Simulation summary

Ga2 S1 Sb2 Se4 Te1 in Pm, no. 6 by PBE+D3(BJ) → volume 24.1 Å³ per atom
rock-salt GaN in Fm-3m by DFT (LDA) → volume 9.2 Å³ per atom [experiment: GaN (P63mc): volume 11.52 Å³/atom (diffraction)]
PtPd2NiSiGe3 in Pm by PET-OMat-S (machine-learned potential) → volume 15.6 Å³ per atom
As1 Ta1 in I4$_1$md, no. 109 by optB88-vdW → volume 17.7 Å³ per atom